First-principles data

1. WMo2 (Fmmm): LDA atomic volume 15 A^3/atom
2. half-Heusler LiInGe (F-43m): SevenNet-0 (machine-learned potential) atomic volume 22 A^3/atom
3. CaCd4Zn2 (I4/mmm): WC atomic volume 20 A^3/atom
4. La4AlPt3Ge4 (C2): HSE06 atomic volume 23 A^3/atom
5. Nb2Zn (I4/mcm): r2SCAN atomic volume 17 A^3/atom
6. Zr3Pt4As4 (I-42m): PET-OMAD-S (machine-learned potential) atomic volume 20 A^3/atom
7. Ti3Ni2Ag3 (P-62m): PBEsol atomic volume 15 A^3/atom
8. Ni2CuSi (I4/mmm): r2SCAN atomic volume 11 A^3/atom
9. BaCuAs (P-6m2): PET-OMAD-S (machine-learned potential) atomic volume 24 A^3/atom
10. InAl3As3Sb (P3m1): LDA atomic volume 25 A^3/atom
11. HfNb2Te6 (P-31m): SCAN+rVV10 atomic volume 28 A^3/atom
12. LaNiBN (P4/nmm): BLYP atomic volume 14 A^3/atom [experimental value: volume = 13.29 Å³/atom (diffraction)]